First-principles data

crystal; symmetry; case; experiment; method; remark; result
ordered In0.5Ga1.5NAs; Amm2; -; -; PET-OMat-S (machine-learned potential); -; "G_VRH 39.84 GPa; isotropic Young's modulus in the Voigt–Reuss–Hill (VRH) scheme 103.3 GPa"
Be3 S3 Se1 Zn1; R3m; -; -; DFT-PBEsol; -; enthalpy of formation -0.91 eV atom⁻¹
Mo1 Se1 Te1; P-6m2; biaxial ε∥ = +1%, (0001) plane; -; DFT (LDA); -; average volume per atom 21.7 Å³ per atom
rhombohedral NdOF; -; biaxial ε∥ = -1.5%, (0001) plane; unstrained NdOF (R-3m): volume 14.74 Å³/atom (diffraction); DFT-PBEsol; -; average volume per atom 14.1 Å³ per atom
6H-SiC; P63mc; -; volume 10.36 Å³/atom (6-layer polytype, diffraction); PET-OMAD-S (machine-learned potential); -; average volume per atom 10.3 Å³ per atom
H5 K3 Zn1; I4/mcm; biaxial ε∥ = -0.75%, (100) plane; -; DFT-PBEsol; -; "strain-induced change in total energy 0.561 meV atom⁻¹; mean biaxial stress (tension positive) -0.305 GPa"
Cl3 Cs1 In1; P63/mmc; -; -; DFT-PBEsol; -; electronic density of states near the Fermi level (within about 0.2 eV) 0.807 states/eV per atom
SnSiO4; P21; -; -; DFT-PBE; doubtful; enthalpy of formation -1.98 eV atom⁻¹
Ge1 Na6 Te1; P-6m2; -; -; DFT-PBE; -; average volume per atom 29.7 Å³ per atom
TiTa; P4/mmm; -; -; DFT-PBE; -; electronic density of states near the Fermi level (within about 0.2 eV) 1.554 states/eV per atom
Hf1 Mo1 Se6 Sn1; P3m1; -; -; DFT (LDA); -; calculated bandgap 0.00 eV
Cd2 Te3 Zn1; Cm; -; -; BLYP+D3; -; directional harmonic mean hole mass ⟨1/mh*⟩⁻¹ 0.147 mₑ
O4 Te2 Ti3; P-3m1; -; -; DFT (LDA); -; electronic density of states near the Fermi level (within about 0.2 eV) 0.547 states/eV per atom
Br1 Ca1 Cl1; P2/m; biaxial ε∥ = -2.4%, (001) plane; -; DFT-PBE; doubtful; directional harmonic mean hole mass ⟨1/mh*⟩⁻¹ 1.526 mₑ
Bi1 S4 Sb1 Sn1; I-4m2; under an applied pressure of 2 GPa; -; DFT-PBE; -; "unit-cell parameter a 5.609 Å; c 11.11 Å; calculated density 5.489 g/cm3; average nearest-neighbor distance ⟨dNN⟩ 2.762 Å; minimum first-shell distance around S 2.705 Å; largest S–ligand distance in the first coordination shell 2.850 Å"
As2 Ga1 In2 P1; P3m1; -; -; PET-OMAD-S (machine-learned potential); -; enthalpy of formation -0.20 eV atom⁻¹
Fe6Cd2CN; P4/mmm; -; -; SevenNet-0 (machine-learned potential); -; frequency of the lowest Γ-point optical mode (negative values denote imaginary frequencies) 81.96 cm-1
Mo1 S3; -; 2D sheet; -; DFT-HSE06; -; calculated direct band gap 1.461 eV
Ga4 Ni9 Sc3; Pm-3m; -; -; DFT-PBE; -; total magnetic moment per atom 0.00 μB/atom
ordered Mo0.5W0.5Se2; -; 2D sheet; -; DFT-r2SCAN; doubtful: it includes the strain energy of another functional's geometry; enthalpy of formation -0.68 eV atom⁻¹
Mn1 N2 Si1; Pna21; spins antiparallel between neighbouring (001) planes; -; DFT-HSE06; -; total magnetic moment per atom 0.00 μB/atom
ordered GaSe0.5S0.5; -; 2D sheet; -; DFT-PBEsol; doubtful; directional harmonic mean hole mass ⟨1/mh*⟩⁻¹ 2.877 mₑ
Cd6S3SeTe2; Pmm2; -; -; DFT (LDA); -; average volume per atom 27.8 Å³ per atom
Al1 B2 Sb3; Amm2; -; -; rVV10; -; "calculated density 4.302 g/cm3; average nearest-neighbor distance ⟨dNN⟩ 2.234 Å; unit-cell parameter a 7.720 Å; unit cell dimension b 3.926 Å; c 21.08 Å; average first-shell bond length around the Sb site 2.201 Å"
Ga2 Ge1 S4; I-4m2; -; -; PET-OMat-S (machine-learned potential); -; enthalpy of formation -0.32 eV atom⁻¹
Cu1 Ir1 Ni2; Cmcm; -; -; DFT-PBE; -; "calculated density 12.76 g/cm3; average nearest-neighbor distance ⟨dNN⟩ 2.543 Å"
AlInN2; P3m1; -; Al0.5In0.5N (alloy, wurtzite, P63mc): optical gap 2.56 eV (film, sputtered on sapphire, degenerate n-type 10^20-10^21 cm-3, Burstein-Moss shifted); HSE06@PBE; -; calculated direct band gap 2.116 eV
ordered Nb0.5Ta0.5Al3; C2/m; -; -; DFT-PBE; -; "unit-cell parameter a 9.428 Å; unit cell dimension b 3.856 Å; c 7.713 Å; calculated density 5.655 g/cm3; average nearest-neighbor distance ⟨dNN⟩ 2.725 Å; conventional-cell β 114.1 deg"
C2 W1; P6222; -; -; DFT-PBEsol; doubtful; Fermi-level density of states 0.317 states/eV per atom
In1 O3 Sc1; R3c; biaxial ε∥ = -2%, (0001) plane; -; PET-OMAD-S (machine-learned potential); -; "strain-induced change in total energy 9.341 meV atom⁻¹; mean biaxial stress (tension positive) -6.240 GPa"
ordered Cd0.75Hg0.25Se; P-43m; -; -; DFT-PBEsol; -; "longitudinal wave velocity of the polycrystalline aggregate 3.409 km/s; speed of sound (shear waves, polycrystal) 1.557 km/s; θD^el 171.5 K"
Mo1 Pb2; P6222; -; -; DFT-r2SCAN; -; "C44 47.20 GPa; Poisson's ratio from the Hill-averaged bulk and shear moduli 0.308; longitudinal wave velocity of the polycrystalline aggregate 3.506 km/s; speed of sound (shear waves, polycrystal) 1.846 km/s; θD^el 219.1 K"